Computed values

Task: estimate the DFT-PBE result for AlB3O6 (C2221).
Answer: magnetization M 0.00 Bohr magnetons per atom

Task: estimate the DFT-r2SCAN result for Bi2Na2OTi2 (I4/mmm).
Answer: formation enthalpy -1.11 eV per atom

Task: estimate the DFT-r2SCAN result for Sc2Fe3Be (P63/mmc).
Answer: volume per atom 14.1 Å3/atom

Q: What does r2SCAN+U+rVV10 give for Mn(BF4)F2 (P21) (remark: the magnetic order is undecided)?
A: The magnetization M is 0.50 Bohr magnetons per atom.

Q: What does BEEF-vdW against the same mixture give for Li9SiSn2 (P3m1) (compare: mixture)?
A: The BEEF-vdW energy relative to the mixture of competing phases is 27 meV atom⁻¹.

Q: What does a fit to the RPA's screening (on r2SCAN's bands) give for (NH4)2Se4 (C2)?
A: The range-separation parameter of the model dielectric function is 1.14 Å⁻¹.

Q: What does PBEsol against the same mixture give for Co7Ge (Im-3m) (compare: mixture)?
A: The formation energy with respect to competing phases (PBEsol) is 103 meV atom⁻¹.

Q: What does DFT-r2SCAN give for F6MgNb (P-1)?
A: The max. atomic moment is 0.49 μB, the volume magnetization μ0M is 0.10 T and the magnetic energy difference ΔE = E_other − EFM (lowest-energy other order) is 0.0 meV per magnetic atom.

Task: estimate the r2SCAN+U result for Ba2F12K2V3 (P-3).
Answer: calculated band-gap energy 3.25 eV

Task: estimate the DFT-PBE result for Fe2Y (P63/mmc).
Answer: max. atomic moment 2.04 μB, volume magnetization μ0M 0.79 T, magnitude of the spin polarisation of the Fermi-level density of states 34 % and magnetic energy difference ΔE = E_other − EFM (lowest-energy other order) 48 meV per magnetic atom
As measured, Fe2Y (Fd-3m) has a saturation moment per atom of 0.9667 μB (4.2 K, saturation magnetization). As measured, Fe2Y (MgCu2 type, Fd-3m) has an ordered moment of 1.77 μB (for Fe).

Task: estimate the DFT-HSE06 result for iron oxyfluoride (FeOF) (Pmn21).
Answer: calculated band-gap energy 3.92 eV

Task: estimate the r2SCAN+rVV10 result for NaCdSb (Pnma).
Answer: volume per atom 26.4 Å3/atom

Task: estimate the DFT-r2SCAN result for Fe4Ir8Mn (Cm).
Answer: magnetization M 0.21 Bohr magnetons per atom

Q: What does r2SCAN+D3 give for BaHfSe3 (Pnma)?
A: The volume per atom is 27.1 Å3/atom.

Task: estimate the r2SCAN+U result for Ba2GdMoO6 (C2/m).
Answer: formation enthalpy -3.04 eV per atom

Q: What does DFT-r2SCAN give for Na2Cd(CO3)2 (R-3)?
A: The shear modulus μ is 30 GPa and the E-modulus is 77 GPa.

Task: estimate the DFT-HSE06 result for Be2N3P (Cmc21).
Answer: formation enthalpy -1.06 eV per atom

Task: estimate the DFT-HSE06 result for PbSr2 (Pnma).
Answer: calculated band-gap energy 0.28 eV

Q: What does DFT-PBE give for GaPd (Pm-3m)?
A: The volume per atom is 15.1 Å3/atom.
In experiments on GaPd (P213), the volume is 14.68 Å³/atom (295 K, diffraction).

Q: What does DFT-PBE give for CuF7Sb (Imma)?
A: The formation enthalpy is -2.00 eV per atom.

Task: estimate the r2SCAN+U result for O4W2Zn (Fd-3m).
Answer: magnetization M 0.00 Bohr magnetons per atom

Task: estimate the DFT-r2SCAN result for Na2Br3Cl (R-3m).
Answer: ρ_calc 3.02 g/cm^3, E_hull (compound itself excluded from the hull) 45 meV atom⁻¹ and cohesion energy 2.50 eV per atom

Task: estimate the DFT-r2SCAN result for K2Na3O4Tl (Ibam).
Answer: ρ_calc 3.49 g/cm^3 and cohesion energy 3.04 eV per atom

Task: estimate the DFT-r2SCAN result for copper molybdate (CuMoO4) (I41/a).
Answer: ρ_calc 5.41 g/cm^3, E_hull (compound itself excluded from the hull) 124 meV atom⁻¹ and cohesion energy 5.01 eV per atom

Q: What does r2SCAN+U give for CoMnO3Zn (Cc)?
A: The max. AM spin splitting is 0.16 eV, the average altermagnetic spin splitting is 0.040 eV and the energy of the lowest non-altermagnetic order relative to the lowest altermagnetic order is 1.1 meV per magnetic atom.

Q: What does r2SCAN+rVV10 give for Eu3IBrF4 (I4mm)?
A: The incompressibility is 41 GPa.

Task: estimate the DFT-r2SCAN result for Mn4NaO8 (C2/m) (element: Na).
Answer: average sodium binding energy Eb 3.40 eV per atom, average potential vs. Na metal for complete Na removal 3.40 V, volume expansion on Na insertion, relative to the empty host 4.6 %, energy of the fully Na-extracted structure relative to competing phases 133 meV atom⁻¹ and average voltage for full Na extraction 3.40 V

Task: estimate the DD-RSH-CAM with spin-orbit coupling result for CdF6Tl4 (I4/mmm).
Answer: calculated band-gap energy 4.50 eV

Q: What does HSEsol give for CuPS (Cmc21)?
A: The magnetization M is 0.00 Bohr magnetons per atom.

Task: estimate the DFT-r2SCAN result for ZrCrGe (P4/nmm).
Answer: ρ_calc 6.90 g/cm^3, E_hull (compound itself excluded from the hull) -36 meV atom⁻¹, cohesion energy 4.97 eV per atom and density of states at the Fermi level 0.35 per eV per atom

Task: estimate the DFT-HSE06 result for Eu2HN3Si (Immm).
Answer: volume per atom 11.2 Å3/atom

Q: What does r2SCAN+U, with Ho³⁺ and U = 5 eV give for Ho2NBr3 (C2/m) (U: 5, valence: 3)?
A: The uppermost filled 4f level position calculated with r2SCAN + Hubbard U is -4.2 eV and the lowest empty 4f level in r2SCAN+U is 3.7 eV.